Calculated properties

scheelite YLF
functional: SevenNet-l3i5+D3(BJ) (machine-learned potential)
mean atomic volume: 12.2 Å³/atom
measured: volume 11.93 Å³/atom (diffraction)

Ti4AgZn (space group P4/mmm, No. 123)
functional: r²SCAN+D3(BJ)
mean atomic volume: 16.2 Å³/atom

ZrTiC2 (space group R-3m, No. 166)
functional: PET-OMat-S (machine-learned potential)
mean atomic volume: 11.6 Å³/atom

Ti2Fe (space group I4/mmm, No. 139)
functional: MACE-MPA-0 (machine-learned potential)
mean atomic volume: 14.3 Å³/atom

Ni2InSn3 (space group P42/mcm, No. 132)
functional: r²SCAN+rVV10
mean atomic volume: 19.5 Å³/atom

KRb2TiCl6 (space group R-3, No. 148)
functional: GGA-PBEsol
mean atomic volume: 29.5 Å³/atom

Cu3AgCd2Si2S4Te4 (space group C2, No. 5)
functional: GGA-PBEsol
mean atomic volume: 23.4 Å³/atom

MoCo3 (space group Pmmn)
functional: EAM (force field)
remark: doubtful: it relaxed to a cell whose proportions differ from the given one's by over 8%
mean atomic volume: 12.1 Å³/atom
measured: MoCo3 (P63/mmc): volume 11.69 Å³/atom (diffraction)

FeCoNi3 (space group Cmcm)
functional: MACE-MPA-0 (machine-learned potential)
mean atomic volume: 11.2 Å³/atom

HfMo3S4Te2Se2 (space group Cm)
functional: PET-MAD-S 1.6 (machine-learned potential)
mean atomic volume: 22.2 Å³/atom

SrMgCuF8 (space group Cm, No. 8)
functional: SevenNet-l3i5 (machine-learned potential)
mean atomic volume: 14.2 Å³/atom

CoNi5 (space group P-6m2, No. 187)
functional: PET-OMat-S (machine-learned potential)
mean atomic volume: 10.8 Å³/atom